* SrSn$_{4}$S$_{5}$ (Immm): DFT (r2SCAN) atomic volume 25.3 Å3/atom
* Sc3CdGa2 (P4/mmm): HSEsol atomic volume 19.2 Å3/atom
* Ti2NiPd (P4mm): DFT (LDA) atomic volume 13.8 Å3/atom
* monoclinic SSe₂Sn₂Te (Cm): HSE06+D3(BJ) atomic volume 31.5 Å3/atom
* CaGaH$_{5}$ (P2$_{1}$), biaxially strained by +3% in the (001) plane: hybrid DFT (HSE06) atomic volume 11.1 Å3/atom
* SrZn$_{2}$P$_{2}$ (P$\bar{3}$m1), at 6 GPa: DFT-PBEsol atomic volume 18.5 Å3/atom
* Ga2Al2BSb5 (R3m): DFT-PBEsol atomic volume 26.6 Å3/atom
* MgZr$_{3}$N (Pmmm), biaxially strained by -3.6% in the (100) plane: PET-OMAD-S (machine-learned potential) atomic volume 17.6 Å3/atom
* Mg4SeTe3 (I-42m): DFT (r2SCAN) atomic volume 31.7 Å3/atom
* Cu$_{2}$In (Cmcm), biaxially strained by +0.5% in the (001) plane: hybrid DFT (HSE06) atomic volume 15.5 Å3/atom
* NaCd$_{2}$GaO$_{4}$ (I$\bar{4}$2m): MACE-MPA-0 (machine-learned potential) atomic volume 15.3 Å3/atom
* TaZnRhAl (F$\bar{4}$3m): DFT-PBEsol atomic volume 14.8 Å3/atom
* Cs$_{2}$RuBrCl$_{5}$ (I4mm): MACE-MPA-0 (machine-learned potential) atomic volume 34.4 Å3/atom
* Ba$_{2}$Mg (I4/mmm): hybrid DFT (HSE06) atomic volume 50.9 Å3/atom
* Ca2V2O7 (P-1): DFT-PBEsol atomic volume 13.0 Å3/atom
* HfMo3 (P4/mmm): PET-OMAD-S (machine-learned potential) atomic volume 16.3 Å3/atom
* NaCl-type SrO, uniaxially strained by +0.75% along [001]: DFT (r2SCAN) atomic volume 17.3 Å3/atom; vs experiment: unstrained SrO (Fm-3m): volume 17.01 Å³/atom (diffraction)
* EuNiZnAl2 (I4mm): DFT-PBEsol atomic volume 17.8 Å3/atom
* ordered Ba$_{0.5}$Ca$_{0.5}$O (P4/mmm): rigid-ion Morse (force field) atomic volume 17.5 Å3/atom
* Ir$_{3}$Ga$_{2}$Al (P4/mmm), biaxially strained by +1.5% in the (001) plane: SevenNet-0 (machine-learned potential) atomic volume 14.3 Å3/atom
* Mg3Ca (Fm-3m): rSCAN atomic volume 26.1 Å3/atom
* LiBiCl$_{6}$ (P312): hybrid DFT (HSE06) atomic volume 26.3 Å3/atom
* HfRu$_{2}$As$_{2}$ (I4/mmm): MS-PBEl atomic volume 16.2 Å3/atom
* AgNCO (P2$_{1}$/m): rVV10 atomic volume 15.0 Å3/atom; vs experiment: volume 14.89 Å³/atom (diffraction)
* MgNaAgSnS$_{4}$ (I$\bar{4}$), uniaxially strained by +0.8% along [001]: DFT (r2SCAN) atomic volume 24.9 Å3/atom
* LiLaO$_{2}$ (R$\bar{3}$m): MS2 atomic volume 17.6 Å3/atom
* Hg$_{2}$Mg$_{2}$Se$_{3}$Te (P$\bar{4}$m2), biaxially strained by +0.8% in the (100) plane: DFT-PBEsol atomic volume 29.1 Å3/atom
* Zn$_{4}$SeSPo$_{2}$ (I$\bar{4}$), uniaxially strained by +1% along [110]: DFT-PBEsol atomic volume 25.4 Å3/atom
* CuBS$_{2}$ (I$\bar{4}$2d), uniaxially strained by -0.5% along [110]: DFT (LDA) atomic volume 13.4 Å3/atom
* ordered SrSe$_{0.5}$S$_{2.5}$ (P1): DFT (r2SCAN) atomic volume 25.7 Å3/atom
* NbS (P$\bar{6}$m2), biaxially strained by +2% in the (10$\bar{1}$0) plane: hybrid DFT (HSE06) atomic volume 15.6 Å3/atom; vs experiment: unstrained NbS (P-6m2): volume 15.55 Å³/atom (diffraction)
* NbWHfC$_{3}$ (P3m1): rev-vdW-DF2 atomic volume 14.1 Å3/atom